crystal & symmetry & system & theory & result & measured \\
\hline
GaBP2 & P3m1 & - & PET-OMat-S (machine-learned potential) & formation energy -0.14 eV atom⁻¹ & - \\
PbHCl & P4/nmm & - & GGA-PBEsol & calculated bandgap energy 1.49 eV & - \\
NiAs-type CuSn & - & at 6 GPa & GGA-PBEsol & product of resistivity and electron mean free path in the ab plane 8.313 10⁻¹⁶ Ω m²; ρλ along the c-axis 10.15 10⁻¹⁶ Ω m² & - \\
diamond cubic Si & Fd-3m & - & GW (G0W0 from LDA) & calculated bandgap energy 1.14 eV & band gap = 1.14 eV (diamond) \\
AlTi$_2$C MAX phase & - & at 10 GPa & LDA & mean density of states in a window of roughly ±0.2 eV centred on E$_F$ 0.329 states/eV per atom & - \\
wurtzite AlN & P63mc & - & GGA-PBE & calculated E$_g$^dir 4.003 eV & band gap = 6.28 eV (hexagonal, 0 K) \\
chalcopyrite-type NaPN$_2$ & - & +4.5% (001) biaxial strain & GGA-PBEsol & lowest q = 0 optical phonon frequency ν$_{opt}$ (minus sign if imaginary) 145.3 cm⁻¹; average κ$_L$ at 300 K 12.77 W/m-K; basal-plane (⊥ c) lattice thermal conductivity at T = 300 K 14.16 W/m-K; lattice thermal conductivity in the c direction at 300 K 9.974 W/m-K; average lattice thermal conductivity of the isotopically pure crystal at 300 K 12.77 W/m-K & - \\
2H delafossite copper gallium oxide & - & - & GGA-PBEsol & bulk elastic modulus 168 GPa & CuGaO2 (delafossite, R-3m): bulk modulus = 202 GPa (powder) \\